{"formula": "YScO3 (yttrium orthoscandate)", "sg": "P2/m", "xc": "PBE", "formation energy per atom [eV/atom]": -3.47}
{"formula": "Ga4PAs3", "sg": "Cm", "xc": "GW (G0W0 from PBE)", "calculated bandgap [eV]": 1.23, "observed": "Ga4PAs3 (alloy, F-43m): band gap = 1.72 eV (film, photoluminescence)"}
{"formula": "MgS", "sg": "P63mc", "xc": "r²SCAN", "atomic volume [A^3/atom]": 22.6, "observed": "MgS (Fm-3m): volume = 17.61 Å³/atom (diffraction)"}
{"formula": "BiTe", "sg": "P-3m1", "xc": "HSE06", "remark": "doubtful: the gap is so narrow that the bands may be crossed or inverted", "calculated minimum vertical band gap [eV]": 0.147}
{"formula": "19H-carborundum", "sg": "P3m1", "xc": "r²SCAN", "electron band mass [m₀]": 0.40, "observed": "SiC (alpha, wurtzite, P63mc): electron mass = 0.6 m_e (300 K)"}
{"formula": "PdNiSn2", "sg": "P-3m1", "xc": "SevenNet-0 (machine-learned potential)", "bulk modulus B_0 [GPa]": 107}
{"formula": "Ba2HfPbO6", "sg": "P4/mmm", "case": "+2.4% uniaxial strain parallel to [001]", "xc": "PET-OMAD-S+D3(BJ) (machine-learned potential)", "strain energy per atom [meV/atom]": 6.013, "uniaxial stress (+ tensile, − compressive) [GPa]": 5.256}
{"formula": "Fe2Pd3Ag3", "sg": "P4mm", "xc": "SevenNet-l3i5 (machine-learned potential)", "bulk modulus B_0 [GPa]": 118}
{"formula": "Sc2CS", "sg": "R3m", "xc": "PBEsol", "crystal density [g cm⁻³]": 2.864, "⟨d_NN⟩ [Å]": 2.201, "cell length a [Å]": 3.702, "c lattice constant [Å]": 19.64, "average distance from the Sc site to its first coordination shell [Å]": 2.182}
{"formula": "ordered Cd0.5Mg0.25Zn0.25Te", "sg": "Aem2", "xc": "PBEsol", "remark": "doubtful: it includes the strain energy of another functional's geometry", "E − E(I-4 ordering) [meV/atom]": 2.646}
{"formula": "ZrCo6Ge6", "sg": "P6/mmm", "case": "+2% equibiaxial strain in (0001)", "xc": "PBE", "density of electronic states g(E) within roughly 0.4 eV on either side of the Fermi level [states/eV per atom]": 0.779, "strain energy per atom [meV/atom]": 9.630, "direction-averaged in-plane stress σ_ip (positive for tension) [GPa]": 5.620}
{"formula": "ZrW2TiSi4", "sg": "Pm", "case": "+4.5% shear strain between [010] and [001]", "xc": "PBEsol", "⟨d_NN⟩ [Å]": 2.500, "smallest first-neighbour distance of zirconium [Å]": 2.561, "distance from Zr to its farthest first-shell neighbor [Å]": 2.741}
{"formula": "olivine-type lithium manganese arsenate", "case": "+1% uniaxial strain parallel to [001]", "xc": "PBE", "remark": "not the ground state", "cell length a [Å]": 10.79, "b-axis lattice constant [Å]": 6.214, "c lattice constant [Å]": 5.024, "crystal density [g cm⁻³]": 3.959, "⟨d_NN⟩ [Å]": 1.846, "smallest first-neighbour distance of arsenic [Å]": 1.702}
{"formula": "ZrSSe", "case": "sheet, on the lattice of SnSSe", "xc": "LDA", "remark": "doubtful: the k-points may have missed a band edge, or a crossing of bands", "electron band mass [m₀]": 1.23}
{"formula": "ordered Hg0.5Zn0.5Se", "sg": "P63mc", "xc": "Stillinger-Weber (force field)", "elastic constant C44 [GPa]": 17.46, "polycrystalline Poisson's ratio ν (Hill average)": 0.331, "polycrystalline longitudinal sound velocity [km s⁻¹]": 3.572, "isotropic aggregate V_S [km s⁻¹]": 1.795, "Debye temperature from elastic constants [K]": 204.2}
{"formula": "In2MnF4", "sg": "I4/mmm", "xc": "HSE06", "maximum site-projected spin moment [μ_B]": 4.255}
{"formula": "KCrF3", "sg": "Pm-3m", "xc": "PBEsol", "cell length a [Å]": 4.123, "crystal density [g cm⁻³]": 3.508, "⟨d_NN⟩ [Å]": 2.232, "smallest first-neighbour distance of fluorine [Å]": 2.062, "distance from F to its farthest first-shell neighbor [Å]": 2.062}
{"formula": "Hf3NbO8", "sg": "Amm2", "case": "+0.75% equibiaxial strain in (001)", "xc": "PBE", "calculated bandgap [eV]": 0.00}
{"formula": "Ga5P3As2", "sg": "R3m", "xc": "PBEsol", "electron band mass [m₀]": 0.09}
{"formula": "ordered Ga0.5Al0.5P", "sg": "P-4m2", "case": "+1% equibiaxial strain in (001)", "xc": "PET-OMAD-S (machine-learned potential)", "atomic volume [A^3/atom]": 20.5}
{"formula": "2H delafossite AlCuO2", "xc": "HSE06+D3(BJ)-ATM", "calculated bandgap [eV]": 3.34}
{"formula": "HfSn3O8", "sg": "P2", "case": "fixed HfTi3O8 cell", "xc": "PBEsol", "calculated bandgap [eV]": 3.20}
{"formula": "TaW2ZrS8", "sg": "Pmm2", "xc": "PBE+D3(BJ)", "density of electronic states g(E) within roughly 0.4 eV on either side of the Fermi level [states/eV per atom]": 0.455}
{"formula": "Pd2Si (dipalladium silicide)", "sg": "Pnnm", "xc": "r²SCAN", "density of electronic states g(E) within roughly 0.4 eV on either side of the Fermi level [states/eV per atom]": 0.410}